Calculated properties

| compound | space group | system | method | remark | result | expt. |
|---|---|---|---|---|---|---|
| Ga4AgAu | Pmn2_1, no. 31 | - | DFT (r2SCAN) | doubtful: it includes the strain energy of another functional's geometry | formation energy 0.01 eV per atom | - |
| K2NiF4-type Ca2GeO4 | - | - | MACE-MPA-0 (machine-learned potential) | - | formation energy -2.60 eV per atom | - |
| Co2Ir | P-3m1, no. 164 | - | DFT (PBEsol) | not the ground state | volume 11.9 Å³ per atom | - |
| TiWO4 | Cmmm, no. 65 | - | PET-OMat-S (machine-learned potential) | doubtful: it relaxed to a cell whose proportions differ from the given one's by over 8% | volume 11.5 Å³ per atom | - |
| InScO3 | R32, no. 155 | - | mBJ | - | calculated band gap 4.85 eV | - |
| NiCuCl4 | Cmmm, no. 65 | - | DFT (PBE) | - | formation energy -0.56 eV per atom | - |
| PCl3 | P6_3, no. 173 | - | DFT (LDA) | without LO-TO splitting | highest zone-center phonon 475 cm⁻¹ | - |
| FeCoNi | P3m1 | - | DFT (PBE) | - | magnetic moment 1.58 μB per atom | Fe0.3333Co0.3333Ni0.3333 (alloy, Fm-3m): saturation moment per atom 1.7 μB (5 K, SQUID magnetometry) |
| GaSe | - | sheet | PBE+D4 | - | calculated band gap 2.13 eV | - |
| In2FBr | P4/mmm | - | PET-MAD-S 1.6 (machine-learned potential) | - | bulk modulus 21 GPa | - |
| zincblende GaSb | - | -1.6% uniaxial deformation along [001] | DFT (LDA) | - | energy relative to the unstrained cell 1.436 meV/atom; uniaxial stress, positive in tension -0.974 GPa | - |
| Ba2CuTeSe6 | I4/m | at 0.5 GPa | DFT (PBEsol) | - | calculated band gap 0.00 eV | - |
| zincblende SiGe | - | (001) plane strained biaxially by -2.25%, remaining dimensions unchanged | DFT (r2SCAN) | - | energy relative to the unstrained cell 14.65 meV/atom; mean in-plane stress, positive in tension -4.986 GPa | - |
| Ta3VC4 | Pmmm | - | DFT (r2SCAN) | - | density 12.45 g/cm³; mean distance to the nearest neighbour 2.181 Å; lattice constant a 3.119 Å; lattice constant b 4.412 Å; lattice constant c 6.222 Å; mean distance from the V site to its 6 nearest neighbours 2.187 Å | - |
| ZrSiO4 | R-3m, no. 166 | P = 6 GPa | DFT (PBE) | - | volume 21.6 Å³ per atom | ZrSiO4 (I41/amd) at ambient pressure: volume 10.99 Å³/atom (diffraction) |
| Sn2ZnMgO6 | R3, no. 146 | - | HSE06@PBE | - | calculated smallest direct gap 3.903 eV | - |